PdPtCo2O4 (space group C2/m, No. 12), (100) in-plane biaxial strain of -1.5%; GGA-PBEsol (remark: doubtful); energy relative to the unstrained structure 6.553 meV per atom
Bi2InGaO6 (space group P-6m2, No. 187), 6 GPa; mBJ; average electron effective mass 0.46 m0
SnGe (space group Imm2, No. 44), +2% [010] uniaxial strain, lateral dimensions fixed; r²SCAN; computed band gap Eg 0.00 eV
CdZn3S3Se (space group Cm, No. 8), (001) plane strained biaxially by +1.6%, remaining dimensions unchanged; GGA-PBE; average distance from each atom to its closest neighbor 2.416 angstrom; shortest Se–neighbor distance in the first coordination shell 2.512 angstrom; distance from Se to its farthest first-shell neighbor 2.536 angstrom
AlAu (space group R-3m, No. 166); DFT-LDA; average volume per atom 16.1 Å³/atom
Si2GeSn (space group Cm, No. 8); GFN1-xTB (tight binding); average volume per atom 24.7 Å³/atom
SnSi2O6 (space group C222, No. 21), (001) in-plane biaxial strain of +0.8%; MACE-MPA-0 (machine-learned potential); energy relative to the unstrained structure 0.604 meV per atom; average in-plane stress (tensile positive) 0.736 GPa
HfZrO4 (space group I41/a, No. 88); GLLB-SC; average electron effective mass 1.16 m0
SiGe5N8 (space group Pm); GGA-PBEsol; computed smallest valence-to-conduction band gap at the same k-point 2.510 eV
SrPbCl4 (space group R-3m, No. 166), ε_[11-20] = +1.5%, uniaxial; DFT-LDA; average volume per atom 26.8 Å³/atom
Fe6PtGe (space group P4/mmm, No. 123); WC; computed band gap Eg 0.00 eV
AsGa2AlN4 (space group P-4m2, No. 115); DFT-LDA; average volume per atom 11.8 Å³/atom
orthorhombic PtSi (space group Pnma, No. 62), ε_[001] = +3%, uniaxial; SCAN; D(E) averaged from about 0.2 eV below to about 0.2 eV above EF 0.244 states/eV per atom
Ta2TiSi6 (space group C222, No. 21); GGA-PBEsol; lattice constant a 4.728 angstrom; b-axis length 8.219 angstrom; unit-cell parameter c 6.553 angstrom; density 7.541 g cm⁻³; average distance from each atom to its closest neighbor 2.554 angstrom; shortest Ta–neighbor distance in the first coordination shell 2.603 angstrom
VZr2TaSi4 (space group Pmm2, No. 25); GGA-PBEsol; formation enthalpy -0.42 eV atom⁻¹
GeSi6C7 (space group I-4m2), -3% biaxial strain in the (100) plane; GFN1-xTB (tight binding); computed band gap Eg 1.83 eV
GeBi2S2Te2 (space group R3m, No. 160); DFT-LDA (remark: doubtful: the gap is so narrow that the bands may be crossed or inverted); computed smallest valence-to-conduction band gap at the same k-point 0.165 eV
BaGa2Al2 (space group C2/m, No. 12); GGA-PBEsol; average volume per atom 22.6 Å³/atom
YLuAl2O6 (space group P-3m1, No. 164), (0001) plane strained biaxially by -3.6%, remaining dimensions unchanged; GGA-PBEsol (remark: doubtful); energy relative to the unstrained structure 42.72 meV per atom
In2NSb (space group R3m), +1.5% uniaxial strain along [11-20]; r²SCAN; computed band gap Eg 0.00 eV
fcc Pt; EAM (force field); polycrystalline shear modulus in the Voigt-Reuss-Hill approximation 42.99 GPa; Hill-averaged Young's modulus 121.6 GPa; elastic stiffness constant C11 264.8 GPa; elastic stiffness constant C12 222.5 GPa; elastic stiffness constant C44 68.95 GPa; ν (Hill average) 0.414; vs experimental value: shear modulus = 64 GPa (approximate, depends on sample preparation), Young's modulus = 168 GPa (isotropic), C11 = 347 GPa (fcc), C12 = 250.7 GPa (cubic, single crystal), C44 = 76.5 GPa (fcc), Poisson's ratio = 0.39 (298 K)
Al2NP (space group P3m1, No. 156), (0001) in-plane biaxial strain of +1%; PET-MAD-S 1.6 (machine-learned potential) (remark: without LO-TO splitting); highest phonon wavenumber at q = 0 (without LO–TO splitting) 663 cm-1
CrPS4 (space group C2/m, No. 12), antiferromagnetic order between adjacent (110) planes; optB88-vdW; average volume per atom 20.3 Å³/atom; vs experimental value: CrPS4 (C2): volume = 20.16 Å³/atom (diffraction)
CoAgCu4 (space group Pm); SevenNet-l3i5 (machine-learned potential); formation enthalpy 0.14 eV atom⁻¹